CaLiNi4 in R-3m, spin-unpolarized by r2SCAN -> average volume per atom 13.5 A^3/atom
Li6CuAsS2 in P63/mmc by r2SCAN -> average volume per atom 15.4 A^3/atom
BaAcScHfO6 in P1 by r2SCAN -> average volume per atom 14.2 A^3/atom
O10RbSn2Ta3 in Amm2 by r2SCAN -> average volume per atom 15.0 A^3/atom
As7Np2Rh10 in I4/mmm by PBE -> average volume per atom 16.9 A^3/atom
LiTa2CN2 in P-3m1 by PBE -> average volume per atom 10.8 A^3/atom
AlBMg3N4 in P2/m by r2SCAN -> average volume per atom 11.7 A^3/atom
alpha-Ga2O3 by PBE -> average volume per atom 10.1 A^3/atom; vs lab value: Ga2O3 (C2/m): volume 10.44 Å³/atom (273 K, diffraction)
CaPt2 in P63/mmc by r2SCAN -> average volume per atom 18.7 A^3/atom
F6PdRb2 in Fm-3m by HSE06 -> average volume per atom 18.5 A^3/atom; vs lab value: volume 17.48 Å³/atom (diffraction)
ReTi4 in I4/m by PBE -> average volume per atom 16.6 A^3/atom
GaSbTeZn in P1 by r²SCAN+rVV10 -> average volume per atom 28.4 A^3/atom
NiP2 in R-3m, spin-unpolarized by PBE -> average volume per atom 15.2 A^3/atom; vs lab value: NiP2 (C2/c): volume 14.50 Å³/atom (diffraction)
Cl2S in P21 by r²SCAN+D4 -> average volume per atom 26.8 A^3/atom
Fe3Nd4O12 in R-3 by r²SCAN+U -> average volume per atom 11.5 A^3/atom
Sr2Pt3O8 in R-3m by r2SCAN -> average volume per atom 14.3 A^3/atom